Computed values

sodium silver chloride NaAg2Cl3 (space group I4/mmm, no. 139)
functional: r2SCAN+D3(BJ)
formation energy from the elements: -1.14 eV/atom

lanthanum zinc palladium oxide La2ZnPdO6 (space group R-3, no. 148)
functional: GW (G0W0 from HSE06)
calculated lowest direct bandgap: 3.648 eV

MoHf2C3 (space group P3m1)
functional: r²SCAN
V/N: 14.7 Å^3/atom

Ta-Nb-Ir compound Ta2NbIr (space group Fm-3m, no. 225)
functional: rVV10
V/N: 17.3 Å^3/atom

MoPt2-type VPt2 (space group Immm)
functional: optB86b-vdW
remark: doubtful: it includes the strain energy of another functional's geometry
formation energy from the elements: -0.56 eV/atom
expt.: formation enthalpy -111.6 kJ/mol (direct synthesis calorimetry at 1473 K)

W-Cr-Mo compound WCrMo (space group Fmm2, no. 42)
functional: HSEsol+SOC
V/N: 14.0 Å^3/atom

Ru-Cu compound RuCu3 (space group Pmmm, no. 47)
functional: TM
mean density of states in a window of roughly ±0.2 eV centred on E_F: 0.726 states/eV per atom
mean Fermi speed: 3.923 10⁵ m/s

copper titanium telluride Cu4TiTe4 (space group I-42m, no. 121)
functional: r²SCAN
calculated energy band gap: 1.07 eV

Ti-Pt-Au-In compound Ti2PtAuIn2 (space group P-6m2, no. 187)
functional: GGA-PBEsol
V/N: 17.5 Å^3/atom

potassium calcium indium chloride KCa2InCl6 (space group R3, no. 146)
functional: LDA
calculated energy band gap: 3.38 eV

magnesium mercury zinc selenide Mg2HgZn2Se5 (space group R3m, no. 160)
functional: r²SCAN
V/N: 25.4 Å^3/atom

copper mercury gallium telluride CuHg2GaTe4 (space group I-42m, no. 121)
functional: optPBE-vdW
V/N: 32.9 Å^3/atom

hafnium tin oxide HfSnO4 (space group Cmmm, no. 65), (001) in-plane biaxial strain of -0.5%
functional: DD-r2SCANH
calculated lowest direct bandgap: 5.097 eV

Ba2SnNbO6 (space group Fm-3m), on the lattice of Ba2SnBiO6
functional: TPSS
mean density of states in a window of roughly ±0.2 eV centred on E_F: 0.185 states/eV per atom

magnesium zinc sulfide MgZnS2 (space group I-42d, no. 122)
functional: HSE
V/N: 21.3 Å^3/atom

Sc-La-Y-Ag compound ScLaYAg (space group P4mm, no. 99)
functional: PET-OMat-S (machine-learned potential)
formation energy from the elements: -0.11 eV/atom

magnesium tantalum oxide MgTa2O5 (space group Cmcm, no. 63)
functional: CHGNet 0.3.0 (machine-learned potential)
remark: doubtful: it relaxed to a cell whose proportions differ from the given one's by over 8%
G_H: 17.36 GPa
Young's modulus E in the Hill approximation: 48.71 GPa
Poisson's ratio ν_H in the Hill approximation: 0.403
longitudinal wave velocity of the polycrystalline aggregate: 3.930 km s⁻¹
speed of sound (shear waves, polycrystal): 1.585 km s⁻¹
elastic Debye temperature θ_D: 221.7 K

manganese rhodium cobalt silicide MnRhCoSi (space group F-43m, no. 216)
functional: GGA-PBEsol
elastic Debye temperature θ_D: 478.8 K

InAl2PAs2 (space group Immm, no. 71), lattice parameters set to GaAl2PAs2 values
functional: HSE
mean density of states in a window of roughly ±0.2 eV centred on E_F: 0.278 states/eV per atom

Pt-Au compound PtAu3 (space group C2/m, no. 12), (001) in-plane biaxial strain of -2.4%
functional: SevenNet-l3i5 (machine-learned potential)
wavenumber of the lowest-lying optical phonon at the Brillouin zone centre (negative if imaginary): 54.65 1/cm

Mg-Pd-Sn compound MgPd2Sn (space group Fm-3m, no. 225)
functional: PET-MAD-S 1.6 (machine-learned potential)
wavenumber of the lowest-lying optical phonon at the Brillouin zone centre (negative if imaginary): 83.57 1/cm

Ba2GeO4 (space group I4/mmm, no. 139)
functional: HSE
calculated lowest direct bandgap: 4.636 eV

potassium calcium magnesium arsenide K2CaMgAs2 (space group P-4m2, no. 115)
functional: GGA-PBEsol
wavenumber of the lowest-lying optical phonon at the Brillouin zone centre (negative if imaginary): 76.23 1/cm

Sc-Zr-Ti-Co compound Sc3Zr2TiCo6 (space group Cmmm, no. 65), under biaxial strain of +2.4% in the (001) plane, other dimensions fixed
functional: PET-OMat-S (machine-learned potential)
wavenumber of the lowest-lying optical phonon at the Brillouin zone centre (negative if imaginary): 89.94 1/cm